Computed values

When CuZn2GaTe4 in I-42m, #121 (+0.8% biaxial strain in the (100) plane) is calculated with MACE-MPA-0 (machine-learned potential), the min. optical phonon freq. at Γ (imag. as negative) is 55.43 cm⁻¹.
We ran HSE06 hybrid DFT on ZnMoPt6 in P4/mmm and found that its density of states N(E) averaged over approximately E_F ± 0.2 eV is 0.457 states/eV per atom.
We ran WC on LiZrBi in P4/nmm, #129 (on the lattice of ScZrBi) and found that its theoretical band gap is 0.0 eV.
When γ-H4NBr in P4/nmm (-0.75% uniaxial strain along [100]) is calculated with rVV10, the volume per atom is 11 Å3/atom. In the lab, unstrained H4NBr (P4/nmm) shows a volume of 11.70 Å³/atom (diffraction).
We ran DFT (PBEsol) on Mn3Co4Zn in R-3m, #166 and found that its transverse elastic wave velocity in the polycrystal is 3.358 km s⁻¹ and its θ_D from elastic constants is 503.0 K.
When CaCuAs in P63/mmc, #194 is calculated with HISS (remark: without LO-TO splitting), the highest Γ-point phonon frequency is 253 cm⁻¹.
We ran DD-r²SCANH on PbZn3SeTe3 in Pmm2 and found that its theoretical direct band gap is 2.404 eV.
We ran PET-MAD-S 1.6+D3(BJ) (machine-learned potential) on TeAsI in P3m1, #156 and found that its min. optical phonon freq. at Γ (imag. as negative) is 68.37 cm⁻¹, its directionally averaged lattice thermal conductivity κ_L at room temperature is 4.180 W/m-K, its κ_L perpendicular to c at room temperature is 5.721 W/m-K, its lattice thermal conductivity κ_L along c at room temperature is 1.100 W/m-K and its κ_l,avg (300 K, no isotope scattering) is 4.203 W/m-K.
When ZnTlAs3O6 in R3 is calculated with DFT (PBEsol), the ΔH_f is -1.1 eV per atom.
When Ba10InGa in I4/mmm, #139 is calculated with DFT (PBEsol), the density of states N(E) averaged over approximately E_F ± 0.4 eV is 1.394 states/eV per atom, the Hill-averaged shear modulus G_H is 7.40 GPa, the E_Hill is 18.03 GPa, the largest normal-mode wavenumber at the simulation cell's Brillouin-zone center is 104.5 cm⁻¹, the Ba5Ga–Ba5In mixing energy (P4/mmm endmembers as reference) is 3.919 meV per atom and the Hill-averaged Poisson ratio is 0.218.
We ran r2SCAN meta-GGA on HgZn3SSe3 in Cm, #8 and found that its ΔH_f is -0.7 eV per atom.
When HfSn3S3Se5 in P3m1, #156 is calculated with DFT-LDA, the volume per atom is 23 Å3/atom.
When rock-salt BaO in Fm-3m, #225 (+1% biaxial strain in the (110) plane) is calculated with r2SCAN meta-GGA, the energy relative to the unstrained structure is 1.523 meV per atom and the mean in-plane normal stress in the tension-positive convention is 1.314 GPa.
When SrMgZrPt2 in I-4m2, #119 is calculated with r2SCAN meta-GGA, the phonon-induced electrical resistivity parallel to the basal plane at room temperature is 46.00 μΩ cm, the c-axis ρ_e-ph at room temperature is 54.62 μΩ cm, the electron-phonon coupling constant λ is 0.413 and the electronic mean free path ℓ at room temperature is 4.247 nm.
When PtAu2 in C2/m is calculated with r²SCAN+SOC, the density of states N(E) averaged over approximately E_F ± 0.2 eV is 0.485 states/eV per atom.
We ran HSE06 hybrid DFT on NaLiPbGeS4 in I-4, #82 and found that its volume per atom is 22 Å3/atom.